At the r2SCAN+rVV10 level, zinc telluride (Pa-3) shows a V/N of 25.9 Å3/atom. In the lab, ZnTe (F-43m) shows a volume of 28.22 Å³/atom (diffraction). According to r2SCAN meta-GGA, BaAc2O4 (I-42d) has a V/N of 17.6 Å3/atom. According to r2SCAN meta-GGA, CdZnO2 (P3m1) has a V/N of 13.9 Å3/atom. According to r2SCAN meta-GGA, Al3VO6 (P2) has a V/N of 8.9 Å3/atom. At the HSE06+D3 level, AgZn2AlSe4 (I-4) shows a V/N of 22.9 Å3/atom. According to r2SCAN+rVV10, Ba3SbTe (P3m1) has a V/N of 53.7 Å3/atom. At the r2SCAN meta-GGA level, Sc2SnS4 (Cmcm) shows a V/N of 21.5 Å3/atom. According to r2SCAN meta-GGA, BiSbSiO6 (P312) has a V/N of 12.2 Å3/atom.